Simulation summary

wurtzite CdTe (P63mc), (10-10) surface, 3.9 Å film
functional: GGA-PBEsol
ionisation energy: 5.3 eV
experimental value: CdTe (phase not stated): ionisation energy 5.78 eV (photothreshold)

TiO2(B), (001) surface plane, film thickness 12.4 Å
functional: HSE
ionisation energy: 7.9 eV
experimental value: TiO2 (P42/mnm): ionisation energy 7.36 eV (single crystal, (001) face, photoelectron spectroscopy)

hexagonal diamond (C), (10-11) surface plane, 6.8 Å thick hydrogen-passivated film
functional: PBEsol+D3
ionisation energy: 3.6 eV

Mg2SnBr6, neutral antisite tin on the magnesium sublattice in a sheet, simulation box of 27 atoms
functional: PBEsol+D3(BJ)
ionisation energy: 6.3 eV

ordered MgS0.25Se0.75 (11-20) (P-6m2), film thickness 8.9 Å
functional: HSE06@PBE
ionisation energy: 6.1 eV

InSbSTe2 (R3m), isolated sheet, 3 ML
functional: r2SCAN+D3(BJ)
remark: doubtful
ionisation energy: 5.5 eV

ordered NaCl0.6I0.4 (100) (C2/m), film thickness 6.1 Å
functional: PW91
ionisation energy: 5.6 eV

ordered Cd0.5Zn0.5Se (11-20) (P3m1), film thickness 6.2 Å
functional: HSE06@PBE
ionisation energy: 6.5 eV

thortveitite-type Mg2As2O7 (C2/m), (110) surface, 5.1 Å film
functional: r2SCAN+rVV10
ionisation energy: 8.0 eV

CaHCl (P63/mmc), (11-20) surface, 7.7 Å film
functional: GGA-PBE
ionisation energy: 5.1 eV

Ga3AlN3P (010) (Cm), film thickness 6.7 Å
functional: DFT-LDA
ionisation energy: 5.6 eV

Bi2OSe2 (100) (P4/nmm), film thickness 8.1 Å
functional: HSE06@PBE
ionisation energy: 5.7 eV